First-principles data

Y$_{2}$SnN (R-3m, No. 166); MACE-MPA-0 (machine-learned potential) (remark: without LO-TO splitting); ω$_{max}$(Γ): 315 cm^-1
(001) Pb$_{3}$S$_{2}$Se surface (Immm, No. 71), 12.7 Å thin film; PBEsol; EA: 3.59 eV
(11-20) Co$_{4}$ZnGa$_{3}$ surface (R-3m, No. 166), 4.0 Å thin film; PBEsol; net magnetization: 0.43 μB/atom
chalcopyrite MgSiP$_{2}$ (I-42d, No. 122), Hf replacing Mg, 1 out of 10; r2SCAN; substitution energy E$_{sub}$: 1.81 eV
CoC$_{6}$N$_{6}$H$_{3}$ (P-31m, No. 162), neutral Li interstitial, calculated in a cell of 32 atoms; PBEsol; net spin magnetization integrated over the cell: 1 μB; maximum site-projected spin moment: 0.683 μB
Ca$_{2}$LaAg$_{2}$Ge$_{2}$ (R-3m, No. 166); PBEsol (remark: without LO-TO splitting); ω$_{max}$(Γ): 206 cm^-1
ScPt12Sn3 (P4/mmm), neutral H interstitial, 32-atom cell; HISS; density of states within about 0.4 eV of the Fermi energy: 0.279 states/eV per atom
TaMnGe (P-62m, No. 189); HSE06 (remark: doubtful: the result may owe much to the strain of another method's geometry); net magnetization: 1.07 μB/atom
wurtzite-stannite Ag$_{2}$HgSnS$_{4}$, Cl replacing S (site 2 of 3), 1 out of 16; LDA (remark: doubtful: this method may have relaxed the cell to another structure than the given one); computed largest eigenvalue gap in the neighborhood of the Fermi level: 0.233 eV; vs experiment: undoped Ag2HgSnS4 (wurtzite-stannite, Pmn21): band gap 1.32 eV
Hf3Zr5C2N2 (C2); OFR2 (remark: doubtful: it includes the strain energy of another functional's geometry); ΔE$_{mix}$ vs. I-4m2 Zr$_{4}$CN and I-4m2 Hf$_{4}$CN: -1.727 meV per atom
(100) SrAg$_{2}$Te$_{2}$ surface (I4/mmm, No. 139), 4.2 Å thin film; LDA; computed band gap: 0.32 eV
B-type Sc2O3 (C2/m), Cd substituting for Sc (site 2 of 3), 1 in 18; r2SCAN; cell length a: 13.33 Å; lattice parameter b: 3.198 Å; c-axis lattice parameter: 8.029 Å; average bond length at the dopant site (6 nearest neighbors): 2.266 Å; ΔV$_{atom}$/V$_{atom}$: 1.321 %
(110) Zr$_{4}$AgZn surface (P4/mmm, No. 123), 9.2 Å thin film; r2SCAN+D3(BJ)-ATM; density of states within about 0.2 eV of the Fermi energy: 1.084 states/eV per atom
stibnite Sb2S3 (Pnma); r2SCAN+D3(BJ); cell length a: 11.44 Å; lattice parameter b: 3.834 Å; c-axis lattice parameter: 11.16 Å; density ρ: 4.610 g/cc; mean distance to the closest neighbouring atom: 2.506 Å; mean interlayer d-spacing: 5.718 Å; vs experiment: a = 11.334 Å (powder XRD, on the paper's own axes), density 4.562 g/cm³ (orthorhombic, 298 K)
Ho1 Ru2 Si2 (No. 139), (100)-oriented surface, 4.1 Å thick film; PBEsol+SOC; density of states within about 0.2 eV of the Fermi energy: 1.514 states/eV per atom; maximum site-projected spin moment: 3.398 μB; maximum absolute site-resolved orbital moment m$_{orb}$: 3.717 μB
BaCuSn (C2/m, No. 12); PBEsol; shortest interatomic distance d$_{min}$: 2.564 Å